Calculated properties

* TaZrTe (No. 129), ISPIN = 1: r2SCAN+rVV10 ρ_calc 9.54 g cm⁻³, cohesive energy E_c 6.17 eV atom⁻¹, N(E_F) 0.68 per eV per atom
* AlBaGe (No. 194): DFT (r2SCAN) net magnetization 0.00 μB per atom
* NbTaS2Cl6 (No. 2): r2SCAN+rVV10 heat of formation -1.45 eV atom⁻¹
* NiCa2SbO6 (No. 2): r2SCAN+U heat of formation -2.23 eV atom⁻¹
* scheelite CrLuO4: hybrid DFT (HSE06) theoretical minimum vertical gap between the valence and conduction bands 2.64 eV
* CoCuF6 (No. 12): r2SCAN+U magnetic energy difference ΔE = E_other − E_FM (lowest-energy other order) -200 meV per magnetic atom
* Al3Hf2C4 (No. 156): DFT (r2SCAN) ρ_calc 7.61 g cm⁻³, ΔE vs. competing phases 35 meV per atom, cohesive energy E_c 6.58 eV atom⁻¹, N(E_F) 0.10 per eV per atom
* monoclinic lithium metaborate: DFT (r2SCAN) ρ_calc 2.23 g cm⁻³, ΔE vs. competing phases 6 meV per atom, cohesive energy E_c 5.88 eV atom⁻¹; vs observed: density = 2.18 g/cm³
* La6PdI10 (P-3m1): r2SCAN+rVV10 volume per atom 39.0 Å³ per atom
* Mo5Li4O10 (No. 2): r2SCAN+U ρ_calc 5.62 g cm⁻³, ΔE vs. competing phases 1 meV per atom
* V2FeSe4 (No. 12): r2SCAN+rVV10 ρ_calc 5.92 g cm⁻³, ΔE vs. competing phases 16 meV per atom, cohesive energy E_c 4.47 eV atom⁻¹, N(E_F) 0.19 per eV per atom
* Hg3Te2Br2 (No. 199): DFT (r2SCAN) heat of formation -0.43 eV atom⁻¹
* AlCdBTe4 (No. 82): HSEsol theoretical band-gap energy 1.96 eV
* Fe3Li3Sb2O12 (No. 1): DFT (r2SCAN) ρ_calc 5.01 g cm⁻³, ΔE vs. competing phases 48 meV per atom, cohesive energy E_c 4.59 eV atom⁻¹
* Be2As2O7 (No. 8): r2SCAN+rVV10 volume per atom 10.7 Å³ per atom
* ZIS (ZnIn2S4) (No. 166), ISPIN = 1: r2SCAN+rVV10 volume per atom 23.3 Å³ per atom; vs observed: ZnIn2S4 (R3m): volume = 22.90 Å³/atom (diffraction)